Calculated properties

When ZnSe (P63mc) is measured, the band gap is 2.8 eV (wurtzite, 300 K, direct). When wurtzite ZnSe in P63mc is calculated with DD-RSH-CAM with spin-orbit coupling, the calculated band gap is 2.97 eV.

Experimentally, In0.75Ga0.25P (P63mc) has a band gap of 1.6 eV (nanostructure, 10 K, photoluminescence assigned to band-to-band emission). When In3GaP4 in P-43m (start: r²SCAN) is calculated with GW (G0W0 from r2SCAN), the calculated band gap is 1.64 eV.

We ran r2SCAN on Bi1 Pb1 in #187 and found that its calculated band gap is 0.00 eV.

When Al1 Ga1 N2 in #156 (start: r²SCAN) is calculated with GW (G0W0 from r2SCAN), the calculated band gap is 4.70 eV.

When Li1 Mn1 O4 Si1 in #74 is calculated with r2SCAN, the calculated band gap is 0.64 eV.

We ran r2SCAN on lithiophilite (LiMnPO4) and found that its calculated band gap is 3.55 eV.